DFT results

Calculations on InBi4Se7 (space group P-3m1, trigonal) with r2SCAN+D3(BJ) yield a lattice constant a of 4.148 Å, a lattice constant c of 22.82 Å, a density of 7.342 g/cm³, a mean distance to the nearest neighbour of 2.876 Å, a shortest distance from Bi to its first shell of neighbours of 2.840 Å and a longest distance from Bi to its first shell of neighbours of 3.117 Å.

With DFT-r2SCAN, we obtain for Ag3Pd3InSb (space group Imm2) (-2.4% biaxial strain in the (010) plane) a lattice constant a of 4.675 Å, a lattice constant b of 4.911 Å, a lattice constant c of 11.94 Å, a density of 10.65 g/cm³, a mean distance to the nearest neighbour of 2.734 Å and a shortest distance from Pd to its first shell of neighbours of 2.712 Å.

Calculations on Cr2Fe (space group Cmcm, orthorhombic) with PET-OMat-S (machine-learned potential) (remark: without LO-TO splitting) yield a top optical phonon of 303 cm-1.

As measured, C6H15N3O7 (P21) at ambient pressure has a volume of 8.83 Å³/atom (293 K, diffraction). Calculations on C6H15N3O7 (space group P21, monoclinic) (under 1.5 GPa) with rVV10 yield a volume of 8 Å³/atom.

Calculations on Ba2OHI (space group P-1) (P-1 order with 43% unlike pairs) with DFT-HSE06 yield a calculated band gap of 4.2 eV.

With DFT-PBEsol, we obtain for Cs2USe4 (space group I4/mmm) a volume of 37 Å³/atom.

Calculations on Nb2Ru3IrCo2 (space group Pmm2, orthorhombic) (under 15 GPa) with DFT-r2SCAN yield a lattice constant a of 3.734 Å, a lattice constant b of 3.784 Å, a lattice constant c of 7.406 Å, a density of 12.68 g/cm³, a mean distance to the nearest neighbour of 2.593 Å and a shortest distance from Ir to its first shell of neighbours of 2.618 Å.

With CHGNet 0.3.0 (machine-learned potential), we obtain for Ge3Si (space group P21/m) (+2% biaxial strain in the (001) plane) (remark: without LO-TO splitting) a top optical phonon of 362 cm-1.

Calculations on Si3Ge6C (space group R3m, rhombohedral) (+1% axial strain in the [0001] direction) with GFN1-xTB (tight binding) yield a density of states within about 0.2 eV of the Fermi level of 0.113 states/eV per atom.

When SnO2 (P42/mnm) is measured, the electron mass is 0.3 m_e (density-of-states). With DFT-PBEsol, we obtain for cubic SnO2 (space group Pa-3, cubic) a mean electron mass of 0.13 m_e.

Calculations on FeO2Br (space group C2/m, monoclinic) (using the FeO2I cell parameters) with DFT-HSE06 yield a largest spin moment on one atom of 4.210 μB.

As measured, GeO (amorphous) has a refractive index of 1.78. Calculations on GeO (space group Pmma, orthorhombic) with r2SCAN+D3(BJ) yield a reflectance at 589 nm of 15.09 %, a refractive index at 589 nm of 1.889, an extinction coefficient at 589 nm of 0.743, a refractive index at 193 nm of 2.200 and an extinction coefficient at 193 nm of 1.205.

Calculations on WCoNiCu (space group Pmmm, orthorhombic) with PBEsol+SOC yield a density of states within about 0.2 eV of the Fermi level of 1.524 states/eV per atom.

With DFT-HSE06, we obtain for gamma-brass Au9In4 a calculated band gap of 0.0 eV.

Calculations on TmCuGe (space group P63mc, hexagonal) with DFT-PBEsol yield a spin polarisation near the Fermi level of -85.05 % and a largest spin moment on one atom of 1.463 μB.

Calculations on Ti3NP (space group I4/mcm, tetragonal) with mBEEF yield a density of states within about 0.2 eV of the Fermi level of 0.550 states/eV per atom.